First-principles data

| compound | space group | method | atomic volume [Å^3/atom] | measured |
|---|---|---|---|---|
| ZnO | P4/mmm | rVV10 | 14.4 | ZnO (P63mc): volume = 11.90 Å³/atom (293 K, diffraction) |